Simulation summary

We ran DFT-LDA on GeSi3 in R3m (remark: without LO-TO splitting) and found that its highest zone-center phonon frequency is 501 cm⁻¹. When Si0.75Ge0.25 (diamond-type random alloy, Fd-3m) is measured, the highest zone-centre phonon is 502 cm⁻¹ (film, 300 K, Raman scattering). We ran DFT (PBEsol) on LiBrF in I4/mmm (remark: without LO-TO splitting) and found that its highest zone-center phonon frequency is 470 cm⁻¹.